Ca1 Pd5 (No. 191), -1.6% biaxial strain in the (0001) plane / SevenNet-0 (machine-learned potential) / volume: 18.2 Å³/atom [lab value: unstrained Ca1 Pd5 (P6/mmm): volume = 16.15 Å³/atom (diffraction)]
ordered PbZnS₁.₅Se₀.₅ (No. 156) / r2SCAN / volume: 27.0 Å³/atom